First-principles data

crystal, space group, observed, method, polycrystalline longitudinal sound velocity [km/s], polycrystalline shear wave velocity vs [km/s], elastic Debye temperature [K]
Ni34Zr3O40, #139, -, "r2SCAN+U, from the elastic constants", 6.91, 3.83, 594
AgMoO2(AsO4), #19, -, "r2SCAN, from the elastic constants", 3.77, 2.21, 280
ordered HgSn0.5Si0.5As2, #82, -, "r2SCAN, from the elastic constants", 3.84, 2.08, 230
Ga3AlN4, Pm, -, "r2SCAN, from the elastic constants", 8.11, 4.66, 688
SrZnOTe, #186, -, "r2SCAN, from the elastic constants", 4.09, 2.27, 263
ordered Sc0.25Al0.75N, #38, -, "r2SCAN, from the elastic constants", 9.61, 5.16, 750
ZnBeTe2, #122, -, "r2SCAN+rVV10, from the elastic constants", 4.29, 2.46, 275
KNbO2(SeO4)·H2O, #14, -, "r2SCAN, from the elastic constants", 4.10, 2.26, 313
Li5YS4, #12, -, "r2SCAN+rVV10, from the elastic constants", 6.33, 3.76, 479
CuPdS2, Pmna, -, "r2SCAN, from the elastic constants", 4.67, 1.67, 178
MgBeS2, Pna21, -, "r2SCAN, from the elastic constants", 7.44, 3.99, 503
antifluorite Mg2Ge, Fm-3m, "Debye temperature = 492 K (single crystal, from elastic constants)", "r2SCAN, from the elastic constants", 6.25, 3.99, 469
rutile MgF2, -, "longitudinal speed of sound = 7.41 km/s (rutile, polycrystal, 298 K, ultrasonic pulse), transverse speed of sound = 4.164 km/s (rutile, polycrystal, 298 K, ultrasonic pulse), Debye temperature = 602 K (rutile type, derived from elastic constants)", "r2SCAN, from the elastic constants", 7.49, 4.16, 614
Ca(N3)2, #70, -, "r2SCAN, from the elastic constants", 6.21, 3.41, 469
YCr(BO3)2, #148, -, "r2SCAN+U, from the elastic constants", 8.17, 4.31, 646
Zr3GeO8, #215, -, "r2SCAN, from the elastic constants", 7.81, 4.05, 609
Ca2Sn3O8, C2/m, -, "r2SCAN, from the elastic constants", 6.05, 3.14, 430
TlMoO2(PO4), #70, -, "r2SCAN, from the elastic constants", 3.78, 2.04, 271
YSbO4, #2, -, "r2SCAN, from the elastic constants", 6.41, 3.34, 470
InSbO4, #14, -, "r2SCAN, from the elastic constants", 6.76, 3.65, 513
Bi2Ru2O7, #227, -, "r2SCAN, from the elastic constants", 5.88, 3.13, 449
NiPdTe, #62, -, "r2SCAN, from the elastic constants", 4.34, 2.05, 267
LiAlS2, #122, -, "r2SCAN, from the elastic constants", 6.32, 3.45, 419
BaSr2(PO4)2, #166, -, "r2SCAN, from the elastic constants", 5.59, 3.04, 422
Sr-hardystonite (Sr2ZnSi2O7), -, -, "r2SCAN, from the elastic constants", 6.26, 3.39, 469
Mg3FeO4, C2/m, -, "r2SCAN+U, from the elastic constants", 8.73, 5.20, 806
ZrGeO4, I41/a, -, "r2SCAN, from the elastic constants", 7.71, 4.03, 609
Al2BiAs, #122, -, "r2SCAN+D3, from the elastic constants", 4.51, 2.57, 283
BaY2PdO5, #127, -, "r2SCAN, from the elastic constants", 5.98, 3.22, 443
Mg2AsN3, Cmc21, -, "r2SCAN, from the elastic constants", 7.99, 4.50, 649
stannite Cu2ZnGeS4, I-42m, "Debye temperature = 340 K (polycrystal, from elastic constants, from ultrasonic pulse-echo speeds of sound)", "r2SCAN, from the elastic constants", 5.49, 2.90, 361
β-Er2Si2O7, -, -, "r2SCAN, from the elastic constants", 6.44, 3.36, 469